| compound | symmetry | case | theory | remark | result | observed |
|---|---|---|---|---|---|---|
| SiO2 | C2, #5 | Al dopant on a Si site (AlSi) (site 2 of 4), with 25% aluminum | HSE06+D3(BJ) | - | computed largest spacing between adjacent energy levels near the Fermi level 6.089 eV; computed electronic gap between occupied and empty levels 0.186 eV; net spin magnetisation per cell 1 μB; largest local spin magnetic moment μ_spin 0.352 μB | undoped SiO2 (phase not stated): band gap 9.0 eV (indirect) |
| Ca2SeTe | R3m | Br substituting for Se, 25% Br | HSEsol | doubtful: the k-mesh, or the interpolation on it, may be too coarse | computed largest spacing between adjacent energy levels near the Fermi level 2.841 eV; net spin magnetisation per cell 0.000 μB; largest local spin magnetic moment μ_spin 0.000 μB | - |
| 4H-ZnS | P6_3mc, #186 | Cl dopant on a S site (ClS) (site 2 of 2), 25% Cl-doped, under +2.4% (0001) epitaxial strain | HSE06 | - | computed largest spacing between adjacent energy levels near the Fermi level 1.447 eV; computed electronic gap between occupied and empty levels 0.000 eV | undoped ZnS (4H, P63mc): band gap 3.85 eV |
| CdI2 | - | Tl substituting for Cd in a sheet, 1 in 12 | HSE06 | - | computed largest spacing between adjacent energy levels near the Fermi level 2.081 eV; computed electronic gap between occupied and empty levels 0.607 eV; net spin magnetisation per cell 1 μB; largest local spin magnetic moment μ_spin 0.257 μB | - |
| ordered W0.5Mo0.5SSe | P1, #1 | neutral antisite S on the Se sublattice (SSe) (site 4 of 4), 24-atom supercell | PBE0@PBE | - | computed largest spacing between adjacent energy levels near the Fermi level 1.978 eV; computed electronic gap between occupied and empty levels 1.978 eV | W0.5Mo0.5SSe (alloy, P63/mmc): optical gap 1.74 eV (nanostructure, UV-Vis absorbance) |
| Sn2PbBaO6 | Amm2, #38 | neutral antisite Pb on the Sn sublattice (PbSn), 30-atom supercell | HSE06@PBE | - | computed largest spacing between adjacent energy levels near the Fermi level 2.205 eV; computed electronic gap between occupied and empty levels 2.205 eV | - |
| GaInCdO4 | Imma, #74 | neutral In vacancy (VIn), 28-atom supercell | PBE | - | computed largest spacing between adjacent energy levels near the Fermi level 0.895 eV; computed electronic gap between occupied and empty levels 0.000 eV | - |
| Cd2MgS3 | I-4m2, #119 | Sb dopant on a S site (SbS) (next to 4 Cd), 1/15 substitution | PBEsol0 | doubtful | computed largest spacing between adjacent energy levels near the Fermi level 1.409 eV | - |
| Al5PAs3Sb | R3m | Ge substituting for As (site 1 of 3), 1 in 12 | PBEsol | - | computed largest spacing between adjacent energy levels near the Fermi level 0.501 eV; computed electronic gap between occupied and empty levels 0.000 eV | - |
| BN | P-6m2, #187 | neutral B self-interstitial (B_{i}), 36-atom supercell | B3LYP | - | computed largest spacing between adjacent energy levels near the Fermi level 2.097 eV; computed electronic gap between occupied and empty levels 2.097 eV; net spin magnetisation per cell 1 μB; largest local spin magnetic moment μ_spin 0.279 μB | undoped BN (P-6m2): optical gap 6.04 eV (deep-UV cryogenic micro-photoluminescence of the exciton) |
| rhombohedral NbKO3 | R3m, #160 | - | PBE | - | computed largest spacing between adjacent energy levels near the Fermi level 2.459 eV; computed electronic gap between occupied and empty levels 2.459 eV | - |
| Al4PSbAs2 | I-4 | - | MS2 | - | computed largest spacing between adjacent energy levels near the Fermi level 1.423 eV; computed electronic gap between occupied and empty levels 1.423 eV | - |